Calculations on gold bismuth oxide (Au₅BiO₅) [C2/m] with GGA-PBEsol yield an E_f of 0.02 eV atom⁻¹.
Calculations on the Ni-Al compound Ni₅Al₆ [Immm] with SCAN yield a computed band gap Eg of 0.00 eV.
Calculations on the Ti-Nb-Mo compound TiNbMo₁₄ [Cmmm] (+3% uniaxial strain along [001]) with GGA-PBEsol yield a DOS near EF (about ±0.4 eV) of 0.603 states/eV per atom and a uniaxial stress (+ tensile, − compressive) of 8.054 GPa.
Calculations on Mn₃FeB₃C [Pm] (+0.8% biaxial strain in the (001) plane) with GGA-PBEsol yield an average volume per atom of 7.9 Å3/atom.
As measured, Pb2Bi2S5 (cosalite, Pnma) has a density of 7.17 g/cm³ (calculated from lattice parameters). Calculations on Pb2Bi2S5 [P3m1] (P3m1 order with 21% unlike pairs) with rev-vdW-DF2 yield a D_calc of 7.060 g/cm³, a mean distance to the closest neighbouring atom of 2.818 angstrom, a lattice parameter a of 4.121 angstrom and a cell length c of 31.75 angstrom.
Calculations on SnGeSi [P3̄m1] with r2SCAN meta-GGA yield an average volume per atom of 25.6 Å3/atom.
Calculations on potassium strontium mercury antimonide (KSrHgSb) [P4̄3m] with DD-r²SCANH yield a computed band gap Eg of 1.53 eV.
With r²SCAN+D3(BJ), we obtain for copper indium antimonide (CuInSb) [I4mm] an average volume per atom of 20.9 Å3/atom.
Calculations on titanium platinum sulfide (TiPt₃S₈) [C2/m] with r²SCAN+rVV10 (remark: doubtful) yield an electron band mass of 0.61 m₀.
Calculations on the Ir-Ni compound Ir₅Ni₄ [I4/mmm] (on the lattice of Co5Ni4) with r2SCAN meta-GGA yield a mean distance to the closest neighbouring atom of 2.403 angstrom and an average of the 12 shortest interatomic distances from the Ir site of 2.479 angstrom.
With SCAN, we obtain for pyrophyllite dehydroxylate (Al₂Si₄O₁₁) (remark: doubtful: it includes the strain energy of another functional's geometry) an E_f of -3.15 eV atom⁻¹.
With HSE06 hybrid DFT, we obtain for the Ti-Al-Mo compound TiAlMo₅ [Fmm2] (at 3 GPa) a computed band gap Eg of 0.00 eV.
With PET-OMat-S (machine-learned potential), we obtain for titanium vanadium tantalum carbide (TiV₂TaC₄) [P2/m] a minimum optical phonon frequency ω_min at the Γ point (imaginary modes negative) of 127.7 cm^-1.
With r2SCAN meta-GGA, we obtain for Sr3VN3 [Cmcm] an average volume per atom of 18.8 Å3/atom.
Calculations on Mg4Pt2PdAg [R-3m] with DFT-LDA yield an average volume per atom of 15.4 Å3/atom.
Calculations on barium hafnium manganese oxide (Ba₃HfMn₂O₉) [P3̄m1] with GGA-PBEsol yield a magnetic moment of 0.00 μ_B/atom.
Calculations on Th₄N₂Sb₂SO [C222] (on the lattice of Th4N2Bi2SO) with HSE06 hybrid DFT yield a computed band gap Eg of 0.81 eV.
With HSE06+D3(BJ), we obtain for C₃₆H₃₂O₄ [P1̄] (at 1 GPa) a computed minimum vertical band gap of 4.212 eV.
As measured, CO2 (Pa-3) has a volume of 14.82 Å³/atom (150 K, diffraction). Calculations on CO₂ [P4₂/mnm] with TPSS yield an average volume per atom of 10.3 Å3/atom.
With r2SCAN meta-GGA, we obtain for NbCr3C4 [Pm-3m] a DOS near EF (about ±0.2 eV) of 0.536 states/eV per atom, a spin polarisation of the electronic states near the Fermi level of 80.35 % and a maximum spin magnetic moment on a single atom of 2.174 μB.
With r2SCAN meta-GGA, we obtain for lanthanum rhodium cobalt arsenide (La₂Rh₄CoAs₃) [P4̄m2] an average volume per atom of 18.2 Å3/atom.
Calculations on vanadium molybdenum fluoride (VMoF₆) [R3̄] with DFT-LDA yield a magnetic moment of 0.62 μ_B/atom.
In experiments on unstrained DyCu2Si2 (I4/mmm), the ordered moment is 8.3 μB (for Dy). Calculations on DyCu2Si2 [I4/mmm] (+1% uniaxial strain along [001]) with GGA-PBEsol yield a DOS near EF (about ±0.2 eV) of 1.598 states/eV per atom, a spin polarisation of the electronic states near the Fermi level of -83.47 %, a maximum spin magnetic moment on a single atom of 4.653 μB, an E_strain of 0.635 meV/atom and a uniaxial stress (+ tensile, − compressive) of 1.655 GPa.
With rev-vdW-DF2, we obtain for Cu₄Hf₂Te₅S [Cm] (remark: doubtful: it includes the strain energy of another functional's geometry) an E_f of -0.54 eV atom⁻¹.
With r2SCAN meta-GGA, we obtain for the Zr-Pd-Ag compound ZrPd₅Ag₂ [I4/mmm] a DOS near EF (about ±0.2 eV) of 0.331 states/eV per atom.
With GGA-PBEsol, we obtain for A-type Lu2O3 [P-3m1] an electron band mass of 0.39 m₀.
With GGA-PBEsol, we obtain for strontium iron zinc oxide (Sr₂FeZnO₆) [Fm3̄m] (at 3 GPa) a reflectance at 589 nm of 40.03 %, a real refractive index (589 nm) of 3.054, a k (589 nm) of 1.984, a real refractive index (193 nm) of 1.631 and a k (193 nm) of 0.212.
With GAM, we obtain for zirconium tantalum germanide (Zr₅TaGe₄) [P4/m] (+2% biaxial strain in the (001) plane) an average volume per atom of 19.1 Å3/atom.
Calculations on AgBC4N4 [P-43m] (+0.8% biaxial strain in the (001) plane) with r2SCAN meta-GGA yield a computed minimum vertical band gap of 4.597 eV.
Calculations on Sr3Al3Ge2TaO14 [P321] with GGA-PBEsol yield a single-crystal elastic constant C33 of 200.9 GPa, a single-crystal elastic constant C44 of 56.41 GPa, a νH of 0.294, an isotropic aggregate VP of 5.749 km/s, an aggregate shear-wave velocity VS of 3.105 km/s and a Debye temperature from elastic constants of 438.5 K.
With GGA-PBEsol, we obtain for sodium tungsten oxide (Na₄WO₅) [I4] an E_f of -1.99 eV atom⁻¹.
Calculations on Rb2Cu2TiS4 [P42/mcm] with GGA-PBEsol yield an electron band mass of 0.81 m₀.